Formula, Symmetry, lab value, Method, Remark, Average volume per atom [A^3/atom]
NbV₂C₂, R3̄m, -, PBEsol, -, 11
BaEuCu₂Ga₄, Amm2, -, HSE06, -, 22
MnPt₂Al, P4/mmm, -, PET-OMat-S (machine-learned potential), not the ground state, 15
KTlCdSiS₄, I222, -, HSE06, -, 25
zirconium diselenide, P6₃mc, -, r2SCAN+rVV10, -, 26
ordered In₀.₇₅Ga₀.₂₅As₀.₂₅P₀.₂₅Sb₀.₅, Amm2, -, PET-MAD-S 1.6+D3(BJ) (machine-learned potential), -, 29
Mn3SiC, I4/mcm, -, HSE06, doubtful, 12
Ti2NiSi2, P4/mbm, -, PBEsol, -, 14
Au₄In₃Sb, Cm, -, PET-OMat-S (machine-learned potential), -, 23
ZrMoN2, P31m, -, PET-OMat-S+D3(BJ) (machine-learned potential), -, 12
FeCo4Pd4Pt, Pmm2, -, PET-OMat-S (machine-learned potential), -, 13
CaPd₄In₂, P4₂/mnm, -, PET-OMAD-S (machine-learned potential), -, 19
LaBi₃In₄O₁₂, Pm, -, HSE06, -, 14
Hf2Zr2TaNb3Sn4, C2, -, optPBE-vdW, -, 21
ordered BeCu₂Si₀.₅Ge₀.₅Se₄, Imm2, -, PBEsol, -, 20
SrTaIr, P4/nmm, -, PBEsol, -, 25
chalcopyrite silver aluminum telluride, -, volume 29.31 Å³/atom (diffraction), BEEF-vdW, -, 32
ZrSe5, Cmcm, -, rVV10, -, 27
W2Mo2Ni, P1, -, PET-OMat-S (machine-learned potential), -, 15
V₄SiSe₈, F4̄3m, -, r2SCAN, -, 20
KNa₂GaH₆, Fm3̄m, -, PET-OMAD-S (machine-learned potential), -, 14
Rb₂PdF₆, Fm3̄m, volume 17.48 Å³/atom (diffraction), HSE06, -, 18
SrY₂F₈, C2, -, PBEsol, -, 13
Ti₄MoNi, P4/mmm, -, SOGGA, -, 15
Hf₃Sc₃Rh₄In₆, Amm2, -, PBEsol, -, 19
BaLa₃Te₄, Cmmm, -, SevenNet-l3i5 (machine-learned potential), -, 37
Rb2WClI3Br2, Cm, -, PET-MAD-S 1.6 (machine-learned potential), -, 36
MAX-phase V₂CGe, -, -, PBEsol, -, 12
IrRhGe₄, I4₁/amd, -, PET-OMAD-S (machine-learned potential), -, 17
CuBSSe, I2₁2₁2₁, -, HSE03+SOC, -, 16
ordered InP₀.₄As₀.₄Sb₀.₂, Cm, -, MACE-MPA-0 (machine-learned potential), -, 29
Nb4WAl, C2/m, -, r2SCAN, -, 17